DFT results

formula, symmetry, system, experiment, functional, remark, result
orthorhombic TaPtSe₅, No. 63, "isolated sheet, 2 monolayers", -, HSE06+D3(BJ), doubtful, work function φ 5.7 eV
rhombohedral Co₂AgSn₄, No. 166, -, -, PET-OMat-S (machine-learned potential), -, formation energy from the elements 0.0 eV/atom
triclinic La₄InCl₅, No. 2, -, -, r²SCAN, -, a 4.078 Å; b lattice parameter 9.048 Å; unit-cell parameter c 9.393 Å
rhombohedral Sc₄Au₃In, No. 166, "(11-20) surface, film thickness 7.2 Å", -, r²SCAN, -, work function φ 3.8 eV
L12 Pd₃Sn, No. 221, "Cr substitutional on Sn, site fraction 1/8", -, PBEsol+DMFT, -, maximum dynamically screened moment of a d shell in the paramagnetic state 4.362 Bohr magnetons; maximum instantaneous local moment of a d shell 4.447 Bohr magnetons
tetragonal Cu₂HgSnS₄, No. 121, "Li substitutional on Cu, site fraction 1/8", "undoped Cu2HgSnS4 (I-42m): band gap 0.83 eV (powder, UV/Vis/NIR diffuse reflectance)", HISS, -, calculated largest Eg near the Fermi energy 1.521 eV; calculated energy gap between occupied and unoccupied states 1.521 eV
tetragonal CeCuOTe, No. 129, "(100) surface, film thickness 4.0 Å", -, HSEsol, -, maximum local spin moment 0.919 Bohr magnetons
monoclinic ordered Hf₀.₅Zr₀.₅Mo₂O₈, No. 6, -, -, HSE06, doubtful: it includes the strain energy of another functional's geometry, mixing enthalpy with respect to Pmn21 ZrMo₂O₈ and Pmn21 HfMo₂O₈ 0.158 meV per atom
Y3Zn2Si4, C2/m, "(010) surface, 8.1 Å film", -, HSE06, -, calculated band gap 0.0 eV
trigonal Nb₆InS₈, No. 143, -, -, PBEsol, -, stiffness matrix element C33 231.3 GPa; stiffness matrix element C44 72.75 GPa; Poisson's ratio (Voigt–Reuss–Hill average) 0.251
tetragonal NbW₂Mo₅, No. 139, "neutral vacant Mo site (next to 8 Mo), 32-atom cell, μi = μi(pure element)", -, HSE06, doubtful: it includes the strain energy of another functional's geometry, formation enthalpy 4.6 eV
tetragonal SrIrNiSb₂, No. 129, "(100) surface, film thickness 9.1 Å", -, HSE06, -, work function φ 4.1 eV
orthorhombic YNiO₃ (yttrium nickelate), No. 62, "(001) surface, film thickness 10.3 Å", -, PBEsol, -, magnetic moment 0.2 μB/atom
hexagonal MgCu₂In, No. 194, "neutral Mg-on-Cu antisite defect, 32-atom cell, μi = μi(pure element)", -, PET-OMat-S (machine-learned potential), -, formation enthalpy 0.4 eV
monoclinic ordered PtSe₁.₅Te₀.₅, No. 11, "isolated sheet, 3 monolayers", -, r2SCAN+D3(BJ), -, mean NN distance 2.538 Å; out-of-plane distance between the outermost atoms 29.60 Å; average interlayer spacing 10.63 Å
rhombohedral KIrF₆ (potassium hexafluoroiridate(V)), No. 166, "(11-20) surface, film thickness 15.2 Å", -, mBEEF, doubtful: it includes the strain energy of another functional's geometry, surface energy 0.2 J/m²
Sr3Al2MoO9, P-3m1, -, -, PET-OMat-S+D3(BJ) (machine-learned potential), -, modulus of rigidity (Hill average) 100.2 GPa; Hill Young's modulus EH 249.1 GPa; stiffness matrix element C11 314.0 GPa; stiffness matrix element C12 96.19 GPa; stiffness matrix element C13 75.01 GPa; stiffness matrix element C33 332.5 GPa
1T-palladium diselenide, -, "Ni substitutional on Pd, site fraction 1/9", -, HSE06, -, density of states N(E) averaged over approximately EF ± 0.4 eV 0.291 states/eV per atom
Hf2TiC2, C2/m, "(001) surface, 11.7 Å film", -, r²SCAN, -, work function φ 2.8 eV
GeS2, Fdd2, "(100) surface, 6.4 Å film", -, PBEsol, -, electron affinity χ 4.3 eV
K2Na2SSe, P4mm, "neutral K interstitial, 24-atom cell, from the pure elements", -, LDA, doubtful: it includes the strain energy of another functional's geometry, formation enthalpy 1.2 eV
triclinic LaRhAl₁₁, No. 2, "neutral Rh self-interstitial, supercell size: 26 atoms", -, r2SCAN+rVV10, -, density of states N(E) averaged over approximately EF ± 0.4 eV 0.361 states/eV per atom
orthorhombic Ta₃VPt₄, No. 42, -, -, SevenNet-0 (machine-learned potential), -, bulk modulus K 234 GPa
tetragonal Ca₂LaZn₃, No. 123, -, -, PBEsol, -, lowest optical phonon frequency at Γ (imaginary shown as negative) 70.56 1/cm
tetragonal Pt₂CuGa, No. 139, "(100) surface, film thickness 4.0 Å", -, r²SCAN, -, mean NN distance 2.555 Å; height difference between the highest and lowest nuclei in the film 2.254 Å; shortest interatomic distance 2.544 Å
tetragonal Ta₈V, No. 139, "(100) surface, film thickness 9.7 Å", -, optB88-vdW, -, calculated band gap 0.0 eV
trigonal Ba₅Co₅O₁₄, No. 164, "F substitutional on O (site 1 of 3), site fraction 1/14", -, r²SCAN, -, a 5.666 Å; unit-cell parameter c 11.86 Å; mean dopant–nearest-neighbour distance 1.974 Å; relative change in mean atomic volume 0.873 %
cubic cadmium peroxide, -, -, -, MACE-MPA-0 (machine-learned potential), -, longitudinal sound velocity vl (polycrystalline) 4.936 km/s; polycrystalline shear wave velocity 2.235 km/s; Debye characteristic temperature from elastic data 319.4 K
tetragonal HfMoO₄, No. 141, "(110) surface, film thickness 5.3 Å", -, r2SCAN+D3(BJ)-ATM, -, magnetic moment 0.3 μB/atom
monoclinic SrRhBi, No. 11, -, -, HSE06, doubtful, calculated Eg^dir 0.773 eV
hexagonal zirconium monophosphide, -, "Sc substitutional on Zr, dopant: Sc, 25%", -, MGGAC, -, density of states N(E) averaged over approximately EF ± 0.4 eV 0.334 states/eV per atom
monoclinic InGa₂S₂Se, No. 8, -, -, r2SCAN+D3(BJ), -, directional harmonic mean hole mass ⟨1/mh*⟩⁻¹ 0.689 m₀